| compound | space group | case | functional | remark | result | experiment |
|---|---|---|---|---|---|---|
| yttrium palladium selenide YPd3Se4 | Pm-3n, no. 223 | (310) facet | r²SCAN+rVV10 | - | vacuum work function 5.16 eV | - |
| CGe2ThV2 | P4/mmm, no. 123 | - | DFT-PBE | - | cell volume per atom 15.8 Å³/atom | - |
| HN3Si2 (110) | Cmc21, no. 36 | - | r²SCAN+rVV10 | - | surface energy σ 1.99 J m-2 | - |
| fluorite-type H2La (111) | Fm-3m, no. 225 | - | r²SCAN+rVV10 | - | surface energy σ 0.80 J m-2 | - |
| potassium sodium oxide KNaO | Cm, no. 8 | - | DFT-r2SCAN | - | magnetization M 0.00 μ_B/atom | - |
| intermetallic Ra3Pd8 | R3m, no. 160 | - | DFT-r2SCAN | - | cell volume per atom 22.6 Å³/atom | - |
| Sc3GaO6 | R-3 | - | PBE0 | - | formation energy per atom -3.29 eV/atom | - |
| Nb3Sb4Te3 | Im-3m, no. 229 | - | DFT-r2SCAN | - | ρ_calc 7.87 g/cc; formation energy ΔEcp relative to the most competing phases 73 meV per atom; cohesive energy Ec 3.95 eV/atom; DOS at the Fermi level 0.67 per eV per atom | - |
| yttrium palladium antimonide YPd2Sb | Fm-3m, no. 225 | - | DFT-r2SCAN | - | cell volume per atom 19.4 Å³/atom | - |
| Pt2B2O | I4/mmm | (112) surface | DFT-PBE | - | surface energy σ 1.12 J m-2 | - |
| B2 TeTh (210) | - | - | DFT-PBE | - | vacuum work function 3.37 eV | - |
| rubidium scandium indium oxide Rb2ScInO4 | P2/m, no. 10 | - | DFT-HSE06 | - | theoretical minimum direct band gap 4.52 eV | - |
| BaNi2Si2 | Cmcm | - | r²SCAN+rVV10 | - | bulk modulus B 72 GPa; G 42 GPa; Young's modulus E 106 GPa | - |
| NaVO2(OH)2 | Fdd2 | - | DFT-r2SCAN | - | EST (electron) 1.35 eV; depth of the electron polaron state below the conduction band minimum 3.60 eV; V-centered electron polaron level depth 3.60 eV | - |
| intermetallic YCo3 | C2/m, no. 12 | - | DFT-r2SCAN | - | ρ_calc 7.48 g/cc; cohesive energy Ec 4.67 eV/atom; DOS at the Fermi level 0.77 per eV per atom | - |
| B2 BeNi (310) | - | treated as non-magnetic | DFT-PBE | - | vacuum work function 4.42 eV | - |
| anticotunnite Na2S | - | - | DFT-r2SCAN | - | cell volume per atom 21.1 Å³/atom | Na2S (Fm-3m): volume 23.39 Å³/atom (diffraction) |
| three-coordinated O vacancy next to Ti and Al dopants in HfO2 (Δμ(O) = −1.6 eV) | - | - | VASP (HSE06 single points, Freysoldt) | Fermi level 2 eV below the conduction edge | defect formation energy 3.43 eV | - |
| europium platinum silicide EuPt2Si2 | P4/nmm, no. 129 | - | DFT-r2SCAN | - | formation energy per atom -1.07 eV/atom | - |
| uranium iridium silicide UIr2Si2 | I4/mmm, no. 139 | (103) facet | RPBE | - | N adsorption energy (RPBE) -1.44 eV; O adsorption energy (RPBE) -1.76 eV; ΔE_N* − ΔE_O* (RPBE) 0.32 eV | - |
| B2Ir5Mg2Sb | P4/mbm, no. 127 | - | DFT-PBEsol | - | formation energy per atom -0.37 eV/atom | - |
| CsSbF6 | R-3 | - | DFT-r2SCAN | - | hole self-trapping energy 1.59 eV; self-trapped hole level depth 4.31 eV | - |
| potassium copper bismuth oxide K6CuBiO2 | C2/m, no. 12 | - | DFT-HSE06 | - | theoretical energy gap 1.19 eV | - |
| zinc iridium selenide ZnIr2Se4 | P-3m1, no. 164 | - | DFT-r2SCAN | - | formation energy per atom -0.33 eV/atom | - |
| YHf2W6 | P-3m1 | - | DFT-PBE | - | ρ_calc 15.07 g/cc; formation energy ΔEcp relative to the most competing phases 62 meV per atom; cohesive energy Ec 7.53 eV/atom; DOS at the Fermi level 0.69 per eV per atom | - |
| LaRhSi | P4/nmm | - | r²SCAN+rVV10 | - | formation energy per atom -1.00 eV/atom | - |
| intermetallic Th7Ni3 | P63mc, no. 186 | - | DFT-PBE | - | magnetization M 0.00 μ_B/atom | - |
| B2O9S2 | C2, no. 5 | - | DD-r²SCANH | - | energy by which the lowest direct gap exceeds the band gap with the DD-r2SCANH functional 0.31 eV | - |
| CF2Sc2 (0001) | P-3m1, no. 164 | - | DFT-r2SCAN | - | ionization energy 4.99 eV | - |
| intermetallic LaMgPt | P-62m, no. 189 | - | DFT-r2SCAN | - | magnetization M 0.00 μ_B/atom | - |
| Al2O3: the α-Al2O3(0001) surface with 2 F and 2 H added, structure cd1e98 | - | - | Our DFT code (PBEsol) | - | total energy change from the initial state -0.34 eV | - |
| TlInCl6 | C2/m | - | r²SCAN+rVV10 | - | magnetization M 0.00 μ_B/atom | - |